## Mg2AuAg (Fm-3m, no. 225)
DFT (r2SCAN) results
DOS near EF (about ±0.2 eV): 0.257 states/eV per atom
mean carrier speed at the Fermi energy: 13.35 10⁵ m/s
G_VRH: 34.12 GPa
E_Hill: 90.11 GPa
elastic modulus C11: 104.0 GPa
elastic modulus C12: 73.60 GPa

## Hf2GaAs3 (P-4m2)
BEEF-vdW results
formation energy from the elements: -0.66 eV/atom

## TiTe2 (Fd-3m, no. 227)
DFT (r2SCAN) results
V/N: 28.5 Å3/atom
measured: TiTe2 (P-3m1): volume 26.76 Å³/atom (diffraction)

## hexagonal CdTe, (11-20) biaxial strain, ε = +1.5%
PBEsol on HSE06 bands+SOC results
300 K electron mobility averaged over x, y and z: 1152 cm²/Vs
mean electron mobility in the plane of strain at 300 K: 1171 cm²/Vs
electron drift mobility at 300 K, perpendicular to the strain plane: 1114 cm²/Vs
μp at 300 K (isotropic average): 105.7 cm²/Vs
average μh in the strain plane at 300 K: 71.94 cm²/Vs
300 K hole mobility in the direction normal to the strained plane: 173.3 cm²/Vs
measured: unstrained CdTe (F-43m): electron mobility 1000 cm²/(V s) (298 K); unstrained CdTe (zincblende, F-43m): hole mobility 104 cm²/(V s)

## TiMo6Ga (Amm2, no. 38)
rMS-RPBEl results
remark: doubtful: it includes the strain energy of another functional's geometry
formation energy from the elements: -0.07 eV/atom

## PbSnSSe (R3m, no. 160)
TASK results
remark: doubtful
electron band mass: 0.17 mₑ

## La6WO12 (R-3, no. 148)
DD-r2SCANH results
calculated minimum direct energy gap: 5.558 eV

## Lu2Ru3Pt (R-3m, no. 166)
DFT-PBEsol results
wavenumber of the lowest-lying optical phonon at the Brillouin zone centre (negative if imaginary): 82.91 cm^-1

## Li3NbV2Co3Al3 (Imm2, no. 44)
DFT (r2SCAN) results
remark: doubtful
hole conductivity effective mass (directional harmonic mean): 0.426 mₑ

## Ba2Cu3AgO4 (C2/m, no. 12), under uniaxial strain of +1% in the [010] direction
DFT-PBEsol results
wavenumber of the lowest-lying optical phonon at the Brillouin zone centre (negative if imaginary): 28.32 cm^-1
average electronic part of the relative permittivity: 6.242
zero-frequency electronic refractive index (directional average): 2.498

## LiZn2InO4 (I-42m, no. 121)
DFT-PBEsol results
formation energy from the elements: -1.58 eV/atom

## Rb2SeBr4I2 (C2/m, no. 12)
SCAN results
remark: doubtful
electron band mass: 0.37 mₑ

## InGa2Al3As4Bi2 (Cm, no. 8)
DFT (r2SCAN) results
mean nearest-neighbour (NN) distance of bismuth for a coordination number of 4: 2.703 Å

## PbO2 (I41/amd), +1.5% biaxial strain in the (100) plane
MVS results
calculated minimum direct energy gap: 0.757 eV

## Ni3In2Se2 (R-3m, no. 166), (11-20) biaxial strain, ε = -1.5%
r2SCAN+rVV10 results
calculated bandgap: 0.00 eV

## PdAu2In (P4/mmm, no. 123)
PET-OMat-S (machine-learned potential) results
bulk modulus: 123 GPa

## RbScS2O8 (P-3m1, no. 164)
DFT (LDA) results
electron band mass: 1.07 mₑ

## 6H-CdI2 (P3m1, no. 156)
DD-r2SCANH results
calculated bandgap: 3.95 eV
measured: CdI2 (hexagonal): band gap 3.47 eV

## W2NbSi6 (Fmmm, no. 69)
optB88-vdW results
remark: doubtful: it includes the strain energy of another functional's geometry
formation energy from the elements: -0.23 eV/atom

## ordered Ga0.6Al0.4N (I-4m2, no. 119), at 4 gigapascals
DFT (r2SCAN) results
wavenumber of the lowest-lying optical phonon at the Brillouin zone centre (negative if imaginary): 143.2 cm^-1
directionally averaged lattice thermal conductivity κL at 300 K: 116.9 W m⁻¹ K⁻¹
lattice contribution to the thermal conductivity normal to the c axis at 300 K: 139.6 W m⁻¹ K⁻¹
average lattice thermal conductivity of the isotopically pure crystal at 300 K: 129.0 W m⁻¹ K⁻¹
measured: Ga0.6Al0.4N (alloy, P63mc): thermal conductivity 25 W/(m K) (300 K, 0.7 um thick HVPE film on sapphire, 3-omega)

## CaLa2Cu (R-3m, no. 166)
PET-OMat-S (machine-learned potential) results
bulk modulus: 23 GPa

## Pb4Te2BrCl3 (Cm, no. 8)
DFT (LDA) results
remark: doubtful: it includes the strain energy of another functional's geometry
excess enthalpy over a mechanical mixture of R-3m Pb2TeBr2 and R-3m Pb2TeCl2: 1.169 meV/atom

## AuAg (P-3m1, no. 164)
DFT (r2SCAN) results
basal-plane ρλ: 8.012 10⁻¹⁶ Ω m²
ρ0λ along c: 12.21 10⁻¹⁶ Ω m²

## Ni2AgSn (P6_3/mmc, no. 194)
DFT (r2SCAN) results
formation energy from the elements: 0.06 eV/atom

## RbGaGeBrCl5 (P1, no. 1)
DFT (LDA) results
formation energy from the elements: -1.34 eV/atom

## Pt2Co3 (R-3m, no. 166)
EAM (force field) results
bulk modulus: 209 GPa

## ZrPd3 (I4/mmm)
PET-OMAD-S (machine-learned potential) results
formation energy from the elements: -0.80 eV/atom
measured: ZrPd3 (P63/mmc): formation enthalpy -337.6 kJ/mol (powder, direct synthesis calorimetry)

## Ga5Al2P3Sb4 (R3m, no. 160), at 4.5 gigapascals
PET-OMAD-S+D3(BJ) (machine-learned potential) results
wavenumber of the lowest-lying optical phonon at the Brillouin zone centre (negative if imaginary): 22.58 cm^-1

## Ga2Al2Te3Se3 (Cm, no. 8)
vdW-DF3-opt2 results
remark: doubtful
electron band mass: 0.33 mₑ

## MgZnSeTe (R3m, no. 160), (0001) biaxial strain, ε = +1.6%
hybrid DFT (HSE06) results
calculated bandgap: 2.47 eV

## Sb2GeO5 (Cmc2_1, no. 36)
DFT (r2SCAN) results
electron band mass: 0.80 mₑ

## LaLuPt2 (Amm2)
HISS results
DOS near EF (about ±0.2 eV): 0.473 states/eV per atom
mean carrier speed at the Fermi energy: 5.745 10⁵ m/s